- Ti<sub>2</sub>Ta<sub>2</sub>Se<sub>7</sub>Te (No. 6): TM average DOS within approximately ±0.4 eV of the Fermi level 0.453 states/eV per atom
- Ba<sub>2</sub>CdN<sub>2</sub> (No. 139), +1% [110] uniaxial strain, lateral dimensions fixed: GLLB-SC (remark: doubtful) reciprocal of the direction-averaged inverse hole effective mass 0.882 mₑ
- PbNiC<sub>2</sub>O<sub>6</sub> (No. 166), P = 7.5 GPa: PBEsol total magnetic moment per atom 0.20 μB/atom
- LiHfNO (Pmmn): PBEsol frequency of the lowest Γ-point optical mode (negative values denote imaginary frequencies) 103.2 cm-1
- Ni<sub>2</sub>Ru (No. 10): MACE-MPA-0 (machine-learned potential) formation enthalpy 0.13 eV/atom
- Pd<sub>3</sub>TiTeSe<sub>7</sub> (No. 8): r2SCAN+D3(BJ) average DOS within approximately ±0.4 eV of the Fermi level 0.342 states/eV per atom
- CsS<sub>3</sub>F (No. 160): LAK reciprocal of the direction-averaged inverse hole effective mass 6.229 mₑ
- Pd<sub>9</sub>Ni<sub>2</sub>Au (No. 123), P = 12 GPa: PBEsol cell length a 3.779 Å, c-axis lattice parameter 11.28 Å, density 13.12 g/cm³, average nearest-neighbour interatomic distance 2.632 Å, shortest Pd–neighbor distance in the first coordination shell 2.622 Å, maximum first-shell bond length around palladium 2.747 Å
- Li<sub>2</sub>Ti<sub>7</sub>Nb<sub>6</sub>O<sub>30</sub> (No. 143), -4.5% [1-100] uniaxial strain, lateral dimensions fixed: PBEsol (remark: doubtful) reciprocal of the direction-averaged inverse hole effective mass 2.546 mₑ
- K<sub>2</sub>RuI<sub>6</sub> (No. 225): MACE-MPA-0 (machine-learned potential) B<sub>0</sub> 9 GPa
- Ir<sub>2</sub>Ni<sub>2</sub>Ge<sub>3</sub>Si (No. 6): LDA average DOS within approximately ±0.2 eV of the Fermi level 0.273 states/eV per atom
- MgCoAu2B (P4/mmm): BEEF-vdW total magnetic moment per atom 0.22 μB/atom
- MnSi (No. 221): optB88-vdW average DOS within approximately ±0.2 eV of the Fermi level 1.068 states/eV per atom, average band velocity magnitude at E<sub>F</sub> 3.676 10⁵ m/s, elastic stiffness coefficient c<sub>11</sub> 327.6 GPa, elastic stiffness coefficient c<sub>12</sub> 165.6 GPa
- 4H-Ag (No. 194): PBEsol mean atomic volume 16.6 Å3/atom [experiment: volume 18.04 Å³/atom (diffraction)]
- NiTe<sub>2</sub>O<sub>6</sub>F<sub>2</sub> (No. 147): rev-vdW-DF2 total magnetic moment per atom 0.18 μB/atom
- CaIn<sub>2</sub>GeO<sub>6</sub> (No. 146), R3-ordered, unlike-pair fraction 60%: PBEsol mean atomic volume 12.6 Å3/atom